DFT results

formula	symmetry	case	lab value	method	mean atomic volume [A^3/atom]
Si4 Ti2 V1 Zr1	#65	-	-	PET-OMat-S (machine-learned potential)	15.2
C1 Zr1	#194	-	C1 Zr1 (Fm-3m): volume = 12.98 Å³/atom (298 K, diffraction)	SCAN	15.4
Mg1 Se3 Zn2	#44	+1.5% strain applied along the [001] axis	-	PET-OMat-S (machine-learned potential)	24.8
As1 Mg1 O6 V1	#8	P = 3 GPa	-	r²SCAN	10.6